{"compound": "Cs2MoO2S2 (001)", "space_group": "C2/c", "system": "film 8.7 angstroms in thickness", "method": "GGA-PBEsol", "surface energy [J/m²]": 0.1}
{"compound": "NaCl-type NpSb", "method": "PET-OMat-S (machine-learned potential)", "shear modulus (Hill average) [GPa]": 24.55, "Young's modulus (Hill average) [GPa]": 64.18, "elastic constant C11 [GPa]": 156.2, "elastic constant C12 [GPa]": 5.23, "elastic constant C44 [GPa]": 8.81, "Poisson's ratio (Hill average)": 0.307}
{"compound": "La5Ir2Zn5 (100)", "space_group": "C2/m", "system": "film 17.2 angstroms in thickness", "method": "GGA-PBEsol", "surface energy [J/m²]": 1.0}
{"compound": "Ga7AlAs8", "space_group": "Cm", "system": "neutral As-on-Ga antisite (site 3 of 7), 48-atom cell", "method": "LDA", "net spin moment of the cell [μB]": 0.000, "largest spin moment on one atom [μB]": 0.000}
{"compound": "PdPtGe", "space_group": "P6_3mc", "method": "PET-OMAD-S (machine-learned potential)", "elastic constant C44 [GPa]": 63.00, "Poisson's ratio (Hill average)": 0.359, "longitudinal speed of sound in a polycrystal [km/s]": 4.191, "transverse speed of sound in a polycrystal [km/s]": 1.964, "elastic Debye temperature [K]": 264.1}
{"compound": "Ba4Sr4Ca5", "space_group": "P-1", "method": "HSE06", "density of states within about 0.4 eV of the Fermi level [states/eV per atom]": 1.124}
{"compound": "AgIn8", "space_group": "I4/mmm", "system": "(101) surface, 8.2 Å film", "method": "BLYP", "theoretical band gap [eV]": 0.0}
{"compound": "PtAu2 (10-10)", "space_group": "P-3m1", "system": "film 12.2 angstroms in thickness", "method": "GGA-PBEsol", "surface energy [J/m²]": 1.4}
{"compound": "KZrF5", "space_group": "Immm", "method": "r²SCAN", "theoretical band gap [eV]": 6.8}
{"compound": "Zn3SeTe2", "space_group": "Cc", "method": "Stillinger-Weber (force field)", "remark": "without LO-TO splitting", "highest zone-center phonon [cm⁻¹]": 312}
{"compound": "HfTiRh6In4", "space_group": "Amm2", "method": "MACE-MPA-0 (machine-learned potential)", "shear modulus (Hill average) [GPa]": 30.39, "Young's modulus (Hill average) [GPa]": 84.44, "highest zone-centre vibration of the computed cell [cm⁻¹]": 190.9, "energy of mixing from TiRh3In2 and HfRh3In2 in the Cmmm structure [meV/atom]": 4.018, "Poisson's ratio (Hill average)": 0.389, "longitudinal speed of sound in a polycrystal [km/s]": 3.947}
{"compound": "ScAs3S6", "space_group": "P2_1/m", "system": "Sn_As (site 1 of 3), sublattice concentration 1/12", "method": "LDA", "remark": "doubtful: it includes the strain energy of another functional's geometry", "substitution energy [eV]": -0.1}
{"compound": "LaRhGe2 (001)", "space_group": "Cmcm", "system": "film 6.5 angstroms in thickness", "method": "PET-MAD-S 1.6 (machine-learned potential)", "surface energy [J/m²]": 1.1}
{"compound": "Cd2HgSe2Te", "space_group": "Imm2", "system": "As_Te, sublattice concentration 1/5", "method": "r²SCAN+D4", "substitution energy [eV]": 1.4}
{"compound": "GeBiSbTe4", "space_group": "Pm", "method": "rev-vdW-DF2", "formation energy [eV per atom]": -0.1}
{"compound": "Nb2Mn3Ge", "space_group": "P6_3/mmc", "method": "HSE06", "theoretical band gap [eV]": 0.0}
{"compound": "RhPt5In2", "space_group": "Pbam", "system": "neutral Rh_In, 32 atoms/cell", "method": "r²SCAN", "density of states within about 0.4 eV of the Fermi level [states/eV per atom]": 0.852}
{"compound": "Ca3Zn2Ge4", "space_group": "C2/m", "system": "(010) surface, 6.3 Å film", "method": "optB88-vdW", "density of states within about 0.2 eV of the Fermi level [states/eV per atom]": 0.510}
{"compound": "LaRhNiSnSb", "space_group": "P4/nmm", "system": "(100) surface, 8.8 Å film", "method": "SG4", "remark": "doubtful", "density of states within about 0.2 eV of the Fermi level [states/eV per atom]": 0.582}
{"compound": "Cu2Ta3NbSb6", "space_group": "Fmm2", "method": "GGA-PBEsol", "formation energy [eV per atom]": -0.1}
{"compound": "Mg2Ge2SbAs2P", "space_group": "C2", "method": "LDA", "hole mass (harmonic mean over directions) [m_e]": 0.147, "energy of mixing from MgGeSbAs and MgGeAsP in the I212121 structure [meV/atom]": -1.296}
{"compound": "ZrTiSe2Te2", "system": "Br substituting for Te (site 4 of 4) in a sheet, 1 in 12", "method": "GGA-PBEsol", "work function [eV]": 4.9}
{"compound": "Zr2Ta3Si4 (010)", "space_group": "P2_1/c", "system": "film 13.6 angstroms in thickness", "method": "r²SCAN+SOC", "density of states within about 0.2 eV of the Fermi level [states/eV per atom]": 0.429}
{"compound": "Sb2S2Se", "space_group": "C2/m", "experiment": "Sb2S2Se (alloy, Pnma): band gap = 1.42 eV (film, optical transmission)", "method": "HSE06+D3(BJ)", "theoretical widest gap near the Fermi level [eV]": 1.426, "theoretical gap between filled and empty levels [eV]": 1.426}
{"compound": "NaAg2Bi3ZrS8", "space_group": "C2/m", "method": "HSE06", "theoretical band gap [eV]": 1.6}
{"compound": "CaLa2P (11-20)", "space_group": "R-3m", "system": "film 4.0 angstroms in thickness", "method": "vdW-DF-C09", "remark": "doubtful: it includes the strain energy of another functional's geometry", "surface energy [J/m²]": 1.1}
{"compound": "Ta3Nb4Rh", "space_group": "P4/mmm", "system": "(110) surface, 11.5 Å film", "method": "r²SCAN+SOC", "remark": "doubtful: it includes the strain energy of another functional's geometry", "surface energy [J/m²]": 2.4}
{"compound": "Fe4Pt4Ni (100)", "space_group": "I4/mmm", "system": "film 8.1 angstroms in thickness", "method": "HSE06", "remark": "doubtful: the run may have ended in a false, metastable or unconverged electronic or spin state", "density of states within about 0.2 eV of the Fermi level [states/eV per atom]": 0.430, "spin polarisation near the Fermi level [%]": -39.40, "largest spin moment on one atom [μB]": 3.434}
{"compound": "Mg2Cd2Se3Te (11-20)", "space_group": "R3m", "system": "film 4.3 angstroms in thickness", "method": "GGA-PBEsol", "electron affinity [eV]": 3.5}
{"compound": "Pb4SnSe2Te3", "space_group": "Imm2", "method": "HSE06", "formation energy [eV per atom]": -0.5}
{"compound": "MnFeNi2", "space_group": "R3m", "method": "HSE06", "theoretical band gap [eV]": 0.0}
{"compound": "Mg2SnSiN4", "space_group": "P2221", "system": "neutral N vacancy (next to 1 Si), 32-atom cell", "method": "DD-r²SCANH", "theoretical widest gap near the Fermi level [eV]": 1.750, "theoretical gap between filled and empty levels [eV]": 1.442, "net spin moment of the cell [μB]": 1, "largest spin moment on one atom [μB]": 0.104}